Simulation summary

We ran PET-MAD-S 1.6 (machine-learned potential) on tetragonal Hg5S4Te (I-4m2) and found that its elastic stiffness constant C44 is 19.20 GPa and its Poisson's ratio (Hill) is 0.381.
We ran MEAM (force field) on tetragonal PtAl2(100) surface (I4/mcm) (12.2 Å film) and found that its E_surf is 0.55 J m⁻².
When a neutral Se vacancy (site 5 of 6) in MgCd4ZnSe6 (Cm) (36-atom cell, from the pure elements) is calculated with SevenNet-l3i5 (machine-learned potential), the E_form is 2.50 eV.
We ran RPBE on monoclinic Ca2WN2(010) surface (C2/m) (5.2 Å film) and found that its electronic density of states near the Fermi level (within about 0.2 eV) is 0.447 states/eV per atom.
We ran PBE+D3(BJ) on a two-dimensional (2D) nanosheet of monoclinic TaMoS4 (C2/m) (2 layers) and found that its average nearest-neighbor distance ⟨dNN⟩ is 2.422 Å, its thickness between the outermost atoms is 9.119 Å and its mean interlayer distance is 5.976 Å.
When trigonal MgZnO2 (P3m1) is calculated with PBE0@PBE, the theoretical min. direct gap is 4.213 eV. When MgZnO2 (alloy, P63mc) is measured, the band gap is 4.5 eV (film).
We ran DFT (PBE) on Ge_P (site 2 of 2) in cubic Mg3P2 (1 in 16) and found that its net spin magnetisation per cell is 0.999 μ_B and its largest local spin magnetic moment μ_spin is 0.225 μ_B.
We ran DFT (PBEsol) on the (111) surface of ferrite (Fe) (8.2 Å film) and found that its electronic density of states near the Fermi level (within about 0.2 eV) is 1.106 states/eV per atom, its DOS spin polarization near EF is 6.11 % and its largest local spin magnetic moment μ_spin is 2.827 μ_B.
We ran AM05 on v_S^0 in a sheet of MoS2 (36-atom cell) and found that its ionisation energy is 5.69 eV.
We ran DFT (PBE) on N substituting for C in Nb2C (P-3m1) (1 in 9) and found that its lattice constant a is 3.133 Å, its lattice constant c is 4.975 Å, its average bond length at the dopant site (6 nearest neighbors) is 2.193 Å and its relative change in volume per atom is -0.303 %.
When Al5AsSb4 (Cm) is calculated with PET-OMAD-S (machine-learned potential), the shear modulus (VRH average) is 29.91 GPa, the Hill-averaged Young's modulus is 75.74 GPa, the Γ-point frequency of the computational cell's topmost phonon branch is 332.1 1/cm, the Poisson's ratio (Hill) is 0.266, the empirically estimated Vickers hardness is 4.516 GPa and the isotropic aggregate VP is 4.746 km s⁻¹.
When wurtzite GaAs(10-10) surface (7.0 Å film) is calculated with DFT (r2SCAN), the electron affinity is 3.74 eV. Experimentally, GaAs (F-43m) has an electron affinity of 4.07 eV (300 K).
We ran DFT (PBEsol) on monoclinic HfSi2N4 (Pm) and found that its Hf–neighbour distance averaged over the 4 closest atoms is 2.007 Å.
When Janus SnSSe (P3m1) is calculated with HSEsol, the theoretical band gap is 1.41 eV. As measured, SnSSe (alloy, P-3m1) has a band gap of 1.59 eV (nanostructure, diffuse reflectance).
We ran PW91 on Pt2Mo-type VNi2(010) surface (5.3 Å film) and found that its work function Φ is 4.16 eV.
When La_Zr in hexagonal ZrSiC2 (P63mc) (1 in 8) is calculated with DFT (r2SCAN), the energy of substitution is 3.00 eV.